Simulation summary

Crystal & Symmetry & Case & Functional & Remark & Result & experiment \\
\hline
Ta2O5 (tantalum pentoxide) & Cmmm & biaxially strained by +3.6% in the (100) plane & SevenNet-0 (machine-learned potential) & - & mean atomic volume 14.8 Å^3/atom & unstrained Ta2O5 (Pmmm): volume = 12.73 Å³/atom (diffraction) \\
Ga5Al2P3Sb4 & R3m & under 4.5 GPa & GGA-PBEsol & without LO-TO splitting & highest-frequency Γ mode without LO–TO splitting 462 cm-1 & - \\
V4SnN2Se & P-6m2 & - & GGA-PBEsol & - & mean atomic volume 12.4 Å^3/atom & - \\
ZrTi2Pd3Zn6 & Imm2 & - & r2SCAN+D3(BJ) & - & N(E) within ~0.4 eV of E_F 0.435 states/eV per atom; mixing energy relative to TiPdZn2 and ZrPdZn2 in the F-43m structure 2.750 meV atom⁻¹ & - \\
InGa2AlAs4 & I-42m & - & LDA & - & mean atomic volume 23.5 Å^3/atom & - \\
ZrTi2SnS8 & P2/m & +1.5% biaxial strain in the (001) plane, other dimensions held & HSE12s & - & calculated lowest direct band-gap energy E_dir 1.313 eV & - \\
CdPb3S3Se & R3m & - & BEEF-vdW & - & calculated lowest direct band-gap energy E_dir 0.848 eV & - \\
chalcopyrite AgGaS2 & I-42d & - & GGA-PBEsol & doubtful: two programs disagree under PBEsol & calculated VBM–CBM gap 0.83 eV & band gap = 2.64 eV (optical absorption edge) \\